trigonal Bi2CaMg2 (space group P-3m1), structure relaxed with r2SCAN+rVV10 by DD-RSH-CAM (remark: without spin–orbit coupling, which may invert its bands) → calculated electronic band gap 1.20 eV
monoclinic Bi2Mo3O12 (space group P2_1/c) by PBEsol → atomic volume 13.9 A^3/atom; vs experimental value: volume 14.13 Å³/atom (296 K, diffraction)
rutile IrO2 by PET-OMATPES (a learned potential that was trained on r2SCAN), at its own relaxed structure and not DFT's → enthalpy of formation -0.87 eV per atom; vs experimental value: formation enthalpy -240.2 kJ/mol, or -0.8298 eV/atom
trigonal Ag2RbS4Sb (space group P3_221) by rev-vdW-DF2 → atomic volume 26.6 A^3/atom; vs experimental value: volume 26.49 Å³/atom (diffraction)
CdSb (space group Pbca) by revPBE → polycrystalline shear modulus G 16.6 GPa, orientation-averaged Young's modulus 43.0 GPa, effective isotropic Poisson ratio 0.294, second-order elastic constant C11 50.1 GPa, second-order elastic constant C12 26.8 GPa, second-order elastic constant C13 22.1 GPa
double perovskite Cl6Cs2FeNa (space group Fm-3m) by rVV10 → enthalpy of formation -1.73 eV per atom
orthorhombic O3SeZn (space group Pbca) by PET-OMATPES (a learned potential that was trained on r2SCAN), at its own relaxed structure and not DFT's → atomic volume 13.4 A^3/atom; vs experimental value: volume 13.40 Å³/atom (diffraction)
orthorhombic B2CsNbO6 (space group Pmn2_1) by HSE06 → enthalpy of formation -2.61 eV per atom